DFT results

Compound  Symmetry  Case  Functional  Remark  Result  measured
Ba7SrTi8O24  I4mm  Ti vacancy, site 8c at 0.25 0.25 0.88  r2SCAN with HSE06 band edges  By its imaginary polar vibration the perfect crystal would distort at 0 K, and these numbers are for the undistorted form  number of unpaired electrons in the +2 charge state 0.00; number of unpaired electrons in the +1 charge state 1; number of unpaired electrons in the 0 charge state 0.00; number of unpaired electrons in the -4 charge state 0.00  -
tetragonal Y$_3$ZrZn$_4$  P4/mmm  (0 0 1) surface plane, Zn termination above Y, Zn, Y, Zn and Zr and, on the other side, Y termination above Zn and Zr  r2SCAN  -  average surface energy 1.41 J/m2; mean direction-averaged surface stress (tensile positive) 1.0 N/m  -
monoclinic gallia (Ga$_2$O$_3$)  C2/m  Hf hopping between interstitial positions, β-phase, 4+ charge state  r2SCAN  In r2SCAN a form with the displaced host atom further from the guest, or the host further rearranged, lies up to 0.4 eV below the lowest compact form  [0 0 1] migration barrier 1.18 eV; diffusion barrier in the (1 0 0) plane (upper limit) 1.95 eV; upper bound on the 3D migration barrier 2.17 eV  -
SrMn(CO3)2  R-3  (0001) surface, ending in half a plane of Mn over CO3, from the bulk band edges  r2SCAN+U  -  electron affinity (EA) 0.28 eV  -
Cs2NaC6N9  P63/m  (11-20) surface, ending in N over half a plane of C4N4, half a plane of C4N4, N and N  r2SCAN  -  outward relaxation of surface N atoms relative to the slab center 0.24 Å  -
rhombohedral Sr$_6$YSc(BO$_3$)$_6$  R$\bar{3}$  (10$\bar{1}$1) surface plane, half a layer of ScO$_2$ termination above O  r2SCAN  -  outward relaxation of surface Sc atoms relative to the slab center -0.07 Å  -
Ca3Mg3In2Ga  P-62m  (0001) surface, ending in Ca3Ga over Mg3In2  r2SCAN  -  WF 2.88 eV  -
monoclinic hexavanadium tridecaoxide (V$_6$O$_{13}$)  C2/m  -  r2SCAN  -  atomic volume 11.4 Å³/atom  volume = 11.49 Å³/atom (diffraction)
orthorhombic Sr$_2$Cu$_2$O$_5$  Pbam  Co in dilute solid solution  r2SCAN  it replaces Cu  enthalpy of solution at saturation -0.24 eV; volume change 1.8 Å³ per solute atom; magnetic moment m of the solute 2.3 Bohr magnetons  -
orthorhombic Nb$_2$Pd$_3$Se$_8$  Pbam  interstitial Pd  r2SCAN with HSE06 band edges  further charges may be stable  transition level ε(1+/0) measured from the VBM 0.19 eV; transition level ε(1+/0) measured down from the CBM 0.81 eV  -
orthorhombic Sr$_3$CaCu$_4$O$_8$  Pmmm  (0 1 0) surface plane, half a layer of Cu$_4$O$_4$ termination above Sr$_3$CaO$_4$  r2SCAN  -  tensile surface stress τ averaged over in-plane directions 2.4 N/m  -
monoclinic BaPd$_2$S$_4$  P2$_1$/m  (2 0 1) surface plane, S (out of 3 S) termination above S, 2 S (out of 3 S) and BaPd  r2SCAN  -  surface energy σ 0.54 J/m2  -
rhombohedral sodium metathioborate (NaBS$_2$)  R$\bar{3}$c  (10$\bar{1}$1) surface plane, S termination above BS, from the bulk band edges  r2SCAN  -  electron affinity (EA) 3.25 eV  -
triclinic BaSi$_7$P$_{10}$  P1  interstitial P  r2SCAN with HSE06 band edges  further charges may be stable  number of unpaired electrons in the +3 charge state 0.00; number of unpaired electrons in the +2 charge state 1; number of unpaired electrons in the +1 charge state 0.00  -
MgSnN2  I-42d  Mg on Sn's site, in equilibrium with the phases into which the crystal would decompose  r2SCAN with HSE06 band edges  further charges may be stable  defect formation energy of the -1 charge state for E$_F$ at the valence band edge 4.48 eV; defect formation energy of the -2 charge state for E$_F$ at the valence band edge 5.89 eV  -
CaTi2O4  Cmcm  neutral Ca vacancy, Ca-rich  r2SCAN+U  -  ΔE$_f$ 3.57 eV  -